Calculations on SrNi4O8 (R-3m) with r2SCAN yield a V/N of 12.7 A^3/atom.

Calculations on HfFe₅ (F-43m, no. 216) (at a pressure of 2.5 GPa) with PET-OMat-S (machine-learned potential) yield a V/N of 12.7 A^3/atom.

Calculations on Mn2NiPt9 (P-3m1) with r2SCAN yield a V/N of 14.8 A^3/atom.

With PBEsol+D3(BJ), we obtain for ZnSnAs₂ (zinc tin arsenide) (R3m, no. 160) a V/N of 24.1 A^3/atom. As measured, ZnSnAs2 (I-42d) has a volume of 25.04 Å³/atom (diffraction).

Calculations on CsRb₂KH₄ (Cmmm, no. 65) with AM05 yield a V/N of 27.6 A^3/atom.

With LDA, we obtain for chalcopyrite zinc tin nitride (I-42d, no. 122) a V/N of 13.2 A^3/atom.

Calculations on MgTiZrPd (Cmm2, no. 35) with PBEsol (remark: doubtful: it relaxed to a cell whose proportions differ from the given one's by over 8%) yield a V/N of 18.3 A^3/atom.

With PET-OMat-S (machine-learned potential), we obtain for Ca2RuRhGe2 (P-4m2) a V/N of 20.8 A^3/atom.

Calculations on Ta₃Rh₅ (Cmmm, no. 65) ((001) in-plane biaxial strain of -1.6%) with PBEsol yield a V/N of 14.8 A^3/atom.

With PBEsol, we obtain for AgBiSTe (R3m) a V/N of 24.5 A^3/atom.

With HSE06, we obtain for Cs₂LiScCl₆ (Fm-3m, no. 225) (at a pressure of 1 GPa) a V/N of 26.5 A^3/atom. Measurements on Cs2LiScCl6 (R-3m) at ambient pressure find a volume of 27.66 Å³/atom (diffraction).

Calculations on Rh₂In₃ (P-3m1, no. 164) (-1.6% [0001] uniaxial strain) with LDA yield a V/N of 18.3 A^3/atom.

Calculations on TaRuNiCu (Pmmm, no. 47) with HISS yield a V/N of 13.0 A^3/atom.

With revTPSS, we obtain for HgSc2Se4 (P-42m) a V/N of 29.5 A^3/atom.

With GAM, we obtain for In₄Al₄NAs₇ (R3m, no. 160) (at a pressure of 1 GPa) a V/N of 25.0 A^3/atom.

Calculations on Mg2Hg2Se3Te (R3m) (-1% biaxial strain in the (11-20) plane) with r2SCAN yield a V/N of 29.3 A^3/atom.

Calculations on In2PbGeI4Br2 (Cm) with PBEsol yield a V/N of 36.8 A^3/atom.

With r2SCAN, we obtain for In₄Te₃S (Pm, no. 6) (remark: doubtful: it relaxed to a cell whose proportions differ from the given one's by over 8%) a V/N of 31.6 A^3/atom.

Calculations on TiNi₂ (Cmcm, no. 63) (+2% [010] uniaxial strain) with r²SCAN+rVV10 yield a V/N of 12.1 A^3/atom.

Calculations on Al₄BNPAs₃ (Cm, no. 8) with r²SCAN+SOC yield a V/N of 18.0 A^3/atom.

Calculations on Ti4Cd3 (P6/mmm) with r²SCAN+D3(BJ) (remark: doubtful) yield a V/N of 18.3 A^3/atom.

With PET-OMat-S+D3(BJ) (machine-learned potential), we obtain for Zn₇Se₅Te₂ (R3m, no. 160) a V/N of 24.2 A^3/atom.

Calculations on SrMg2H6 (P4/mmm) (at 8 GPa) with r2SCAN yield a V/N of 11.0 A^3/atom.

Calculations on SrCa₃Hg₂Ge₂ (P-4m2, no. 115) with LDA yield a V/N of 24.3 A^3/atom.